## Ti-Ta-Ni-Ga compound TiTaNiGa5 in P4/mmm
HSE12 results
theoretical VBM–CBM gap: 0.00 eV

## Au-Sn compound AuSn in Immm
HSE06 results
remark: doubtful: it includes the strain energy of another functional's geometry
ΔHf: -0.04 eV per atom
expt.: AuSn (P63/mmc): formation enthalpy = -30.5 kJ/mol (at 273 K, by metal solution calorimetry)

## Al2Ge2TeSe in P2/m, on the lattice of Al2Si2TeSe
r2SCAN0 results
theoretical VBM–CBM gap: 2.23 eV

## PbCd2Se2Te in P3m1
MACE-MPA-0 (machine-learned potential) results
mean atomic volume: 27.5 Å3/atom

## Ag-Cu compound Ag7Cu in Cmmm
PBEsol results
length of lattice vector a: 7.802 Å
cell length b: 11.46 Å
lattice parameter c: 2.870 Å
ρ: 10.60 g/cc
average nearest-neighbor distance: 2.752 Å

## Nb5Pb in Cmmm, -1% biaxial strain in the (010) plane
r²SCAN results
length of lattice vector a: 4.631 Å
cell length b: 13.97 Å
lattice parameter c: 3.463 Å
ρ: 9.955 g/cc
average nearest-neighbor distance: 2.848 Å
shortest Pb–neighbor distance in the first coordination shell: 2.891 Å

## cubic perovskite CaRbH3
PBEsol results
hole effective mass mh* harmonically averaged over directions: 1.311 mₑ

## zinc-blende CdSe in F-43m, +2.25% uniaxial strain along [111]
DD-RSH-CAM results
theoretical VBM–CBM gap: 1.48 eV
expt.: unstrained CdSe (zinc blende, F-43m): band gap = 1.71 eV

## lead titanium tin oxide Pb2TiSnO6 in P4/mmm
TPSS results
hole effective mass mh* harmonically averaged over directions: 0.480 mₑ

## Co-In-Ga-Al compound Co8InGaAl6 in Fmmm
optPBE-vdW results
remark: doubtful: it includes the strain energy of another functional's geometry
ΔHf: -0.41 eV per atom

## LaB6 in Pm-3m
PET-OMat-S (machine-learned potential) results
VRH shear modulus G: 121.7 GPa
polycrystalline Young's modulus (Hill): 295.4 GPa
elastic stiffness coefficient c11: 459.1 GPa
elastic stiffness coefficient c12: 28.50 GPa
elastic stiffness coefficient c44: 81.47 GPa
Poisson's ratio (Hill): 0.214
expt.: Young's modulus = 479 GPa (298 K), C11 = 474 GPa (single crystal, 200 K, ultrasonic), C12 = 18.2 GPa (single crystal, 300 K, sound velocity), C44 = 84 GPa (single crystal, 200 K, ultrasonic), Poisson's ratio = 0.2

## iridium tin telluride IrSnTe4 in C2
r²SCAN results
DOS near EF (about ±0.4 eV): 0.400 states/eV per atom
total energy with respect to the C2/m-ordered phase: 7.314 meV per atom

## La-Mg-Lu compound La3Mg4Lu in P4/mmm, +0.75% biaxial strain in the (001) plane
PBEsol results
mean atomic volume: 28.6 Å3/atom

## BaMgAg2Nb2O8 in P-3
HSE06 results
remark: doubtful
hole effective mass mh* harmonically averaged over directions: 3.076 mₑ

## Mg2PN3 in Cmc21, -2.4% uniaxial strain along [010]
HSE06 results
distance from P to its farthest first-shell neighbor: 1.688 Å
avg. transverse strain εT: 0.812 %

## yttrium carbide Y3C2 in R-3m
SevenNet-0 (machine-learned potential) results
remark: without LO-TO splitting
top zone-centre optical mode: 484 cm-1

## YClAt2 in R3m, on the lattice of LaClAt2
HSE06+D3 results
remark: doubtful
effective mass of electrons: 0.72 mₑ

## Ti-Mo compound TiMo8 in I4/mmm
r²SCAN results
length of lattice vector a: 9.453 Å
lattice parameter c: 3.149 Å
ρ: 9.623 g/cc
average nearest-neighbor distance: 2.710 Å

## MgZn5O6 in C222, -1.6% biaxial strain in the (010) plane
rigid-ion Morse (force field) results
energy difference ΔE with respect to the unstrained lattice: 1.546 meV per atom
average of the two in-plane principal stresses (tension taken as positive): -1.384 GPa

## tantalum nickel arsenide TaNi6As in P4/mmm
r²SCAN results
ρ: 10.82 g/cc
average nearest-neighbor distance: 2.541 Å
length of lattice vector a: 3.599 Å
lattice parameter c: 7.204 Å
mean Ta-site bond distance (CN = 12): 2.550 Å

## UAsS in I4/mmm
PBEsol results
mean atomic volume: 19.1 Å3/atom
expt.: UAsS (P4/nmm): volume = 20.41 Å³/atom (diffraction)

## lithium gallium aluminum oxide Li2GaAlO4 in Pmn21
PBEsol results
ΔHf: -2.44 eV per atom

## ordered RuGe0.4Si0.6 in P2/m, on the lattice of Co5Ge2Si3
PBEsol results
average nearest-neighbor distance: 2.404 Å
mean distance between the Ru site and its first-shell neighbors: 2.566 Å

## Ba-Mg-Ag-Ga compound BaMgAgGa in R3m
HSE06 results
theoretical VBM–CBM gap: 0.00 eV

## Ag3NaC4N4S4 in P1
HSE06 results
remark: doubtful: it includes the strain energy of another functional's geometry
ΔHf: 0.08 eV per atom

## Ta-Nb-W-Cr compound TaNb2W4Cr in R-3m
MACE-MPA-0 (machine-learned potential) results
bulk modulus: 283 GPa

## Nb2Co7 in C2/m, +1.6% biaxial strain in the (100) plane, other dimensions held
r²SCAN results
net spin moment: 1.04 Bohr magnetons per atom

## Mg-Cu compound Mg5Cu3 in Cmmm
MACE-MPA-0 (machine-learned potential) results
softest optical mode frequency at q = 0 (negative if unstable): 44.73 cm-1

## VZrS3Se in Pm, +1.5% uniaxial strain along [010], other dimensions held
HSE06 results
remark: doubtful
theoretical VBM–CBM gap: 0.34 eV

## RhAg3Cu4 in P2/m, +0.8% biaxial strain in the (001) plane
r²SCAN results
length of lattice vector a: 4.750 Å
cell length b: 2.727 Å
lattice parameter c: 8.875 Å
ρ: 9.976 g/cc
average nearest-neighbor distance: 2.631 Å
shortest Ag–neighbor distance in the first coordination shell: 2.616 Å

## Sr2Pd2Ag in P4/mbm
PBEsol results
ρ: 6.951 g/cc
average nearest-neighbor distance: 2.860 Å
length of lattice vector a: 7.471 Å
lattice parameter c: 4.245 Å
shortest Pd–X distance (X any atom): 2.714 Å

## CoMg4STe4 in I-4
AM05 results
hole effective mass mh* harmonically averaged over directions: 1.810 mₑ
maximum atom-resolved spin moment: 2.150 μB